We ran DFT-r2SCAN on tetragonal Cs2OsO4 (I-42m, no. 121) and found that its K_0 is 15 GPa.
When NbIrCuAl (F-43m) is calculated with DFT-PBEsol, the K_0 is 215 GPa.
We ran DFT-PBEsol on Hf2N2Se (Immm) and found that its K_0 is 134 GPa.
When monoclinic Sc6As2PSb3 (C2/m, no. 12) is calculated with DFT-PBEsol, the K_0 is 84 GPa.
When tetragonal Fe5SiGe2 (I4/mmm, no. 139) is calculated with MACE-MPA-0 (machine-learned potential), the K_0 is 187 GPa.
When tetragonal Sr4Cu4SbAs3 (I4mm, no. 107) is calculated with SevenNet-l3i5 (machine-learned potential), the K_0 is 37 GPa.
We ran DFT-PBEsol on tetragonal CuSnSb2 (I-42d, no. 122) and found that its K_0 is 55 GPa.
We ran MACE-MPA-0 (machine-learned potential) on hexagonal Zr6VSb2 (P-62m, no. 189) and found that its K_0 is 104 GPa.
When Ta3CuAu2Zn6 (Cmmm) is calculated with DFT-PBEsol, the K_0 is 157 GPa.
We ran DFT-HSE06 on La4Zn3Ga (R-3m) and found that its K_0 is 48 GPa.
When monoclinic Sr2CaZn9 (C2/m, no. 12) is calculated with DFT-PBEsol (remark: doubtful: it relaxed to a cell whose proportions differ from the given one's by over 8%), the K_0 is 54 GPa.
When TaNi (P4/nmm) is calculated with MACE-MPA-0 (machine-learned potential), the K_0 is 164 GPa.
When Ca2Al2SiGeO8F2 (C2) is calculated with DFT-PBEsol, the K_0 is 123 GPa.
When hexagonal TaCu2 (P6/mmm, no. 191) is calculated with EAM (force field), the K_0 is 138 GPa.
When triclinic ordered MgAs0.5P3.5 (P1, no. 1) is calculated with DFT-PBEsol, the K_0 is 60 GPa.
When trigonal Pt4PdCu7 (P-3m1, no. 164) is calculated with DFT-PBEsol, the K_0 is 212 GPa.
When HfTi3Cr2Si4 (Amm2) is calculated with DFT-PBEsol, the K_0 is 175 GPa.
We ran PET-OMat-S (machine-learned potential) on trigonal Ti12Al6C5N (P-31m, no. 162) and found that its K_0 is 135 GPa.
We ran SevenNet-0 (machine-learned potential) on La4Sn3PbO4 (I4mm) and found that its K_0 is 52 GPa.
When tetragonal Rb2PdH2 (I4/mmm, no. 139) is calculated with DFT-PBEsol, the K_0 is 16 GPa.
We ran MACE-MPA-0 (machine-learned potential) on Cs2AgCl (Cmcm) and found that its K_0 is 7 GPa.
We ran DFT-r2SCAN on Ba3MnSb2O6 (P-3m1) and found that its K_0 is 77 GPa.
When SrNiAs2 (Cmcm) is calculated with MACE-MPA-0 (machine-learned potential), the K_0 is 71 GPa.
When tetragonal Ca4YSe5 (I4/mmm, no. 139) is calculated with PET-MAD-S 1.6 (machine-learned potential), the K_0 is 53 GPa.
We ran MACE-MPA-0 (machine-learned potential) on tetragonal Ca6ZnGa (I4/mmm, no. 139) and found that its K_0 is 22 GPa.
We ran PET-MAD-S 1.6 (machine-learned potential) on monoclinic Rb4In4PoTe3 (Cm, no. 8) and found that its K_0 is 21 GPa.
We ran DFT-PBEsol on trigonal Ru3Co6Cu5 (P3m1, no. 156) (remark: doubtful) and found that its K_0 is 226 GPa.
We ran rVV10 on trigonal RhNi3Se8 (P-3m1, no. 164) and found that its K_0 is 59 GPa.
When tetragonal La2Ir4InGa3 (P-4m2, no. 115) is calculated with HSE12s, the K_0 is 141 GPa.
When monoclinic HfNbC (Cm, no. 8) is calculated with PET-OMat-S (machine-learned potential) (remark: doubtful: the cell is unstable against strain in DFT), the K_0 is 163 GPa.
We ran optPBE-vdW on rock-salt VN (Fm-3m) and found that its K_0 is 310 GPa. Experimentally, VN (Fm-3m) has a bulk modulus of 268 GPa (single crystal, film, Voigt-Reuss-Hill average of measured single-crystal elastic constants).
We ran PET-OMat-S (machine-learned potential) on monoclinic Ca2Mg2Ag3Au5In4 (Cm, no. 8) and found that its K_0 is 59 GPa.